Simulation summary

compound & space group & system & method & calculated max. energy gap near E$_F$ [eV] & calculated energy gap between occupied and unoccupied states [eV] & measured \\
\hline
trigonal Cd$_5$HgTe$_6$ & P3m1, #156 & - & PBE0@PBE & 1.527 & 1.527 & - \\
CuZn2InSe4 & I-42m & - & DFT (r2SCAN) & 0.704 & 0.704 & - \\
rhombohedral Ca$_2$IP & R$\bar{3}$m, #166 & substitutional selenium impurity at the iodine site, 25% Se & DFT (PBEsol) & 1.230 & 0.000 & - \\
triclinic CdMgO$_6$Zn$_4$ & P1, #1 & - & hybrid DFT (HSE06) & 2.453 & 2.453 & - \\
cubic HfO$_4$Si & F$\bar{4}$3m, #216 & - & HSE06@PBE & 6.470 & 6.470 & HfO4Si (amorphous): band gap = 6.0 eV \\
tetragonal Ga$_2$InP$_3$ & I$\bar{4}$m2, #119 & - & hybrid DFT (HSE06) & 2.029 & 2.029 & - \\
rhombohedral In$_2$N$_8$Sc$_5$Y & R3m, #160 & neutral scandium antisite on the indium site (site 2 of 2), 48-atom cell & HSEsol & 1.603 & 1.603 & - \\
tetragonal ordered Zr$_{0.5}$Hf$_{0.5}$O$_2$ & P$\bar{4}$m2, #115 & neutral vacant hafnium site, 24-atom cell & DFT (PBEsol) & 3.065 & 0.135 & - \\
monoclinic Al$_2$O$_8$SnZn$_3$ & Cm, #8 & substitutional gallium impurity at the aluminum site (site 2 of 2), 1 in 4 & PBE0 & 4.157 & 4.157 & - \\
TiSiC2 & P3m1 & Bi substituting for Si (site 1 of 3), 16.7% Bi & DFT-LDA & 0.357 & 0.000 & - \\
phenacite-type Ge$_3$N$_4$ & - & - & rev-vdW-DF2 & 1.863 & 1.863 & - \\
A-type La$_2$O$_3$ & - & neutral vacant oxygen site (6-fold site), 30-atom cell & HSE06@PBE & 3.926 & 1.282 & undoped La2O3 (P-3m1): band gap = 5.4 eV (single crystal, optical absorption edge) \\
monoclinic ordered Sc$_{0.6}$Al$_{0.4}$N & C2/m, #12 & neutral vacant nitrogen site (next to 3 Al and 3 Sc), 30-atom cell & DFT (r2SCAN) & 0.659 & 0.000 & - \\
Ga2SeS & P-6m2 & Cl substituting for S, 1 in 8 & HSE03 & 0.608 & 0.000 & - \\
Cd5HgS5Se & P31m & - & hybrid DFT (HSE06) & 1.830 & 1.830 & - \\
chalcopyrite InLiTe$_2$ & - & - & DFT (PBEsol) & 1.456 & 1.456 & band gap = 1.46 eV (chalcopyrite) \\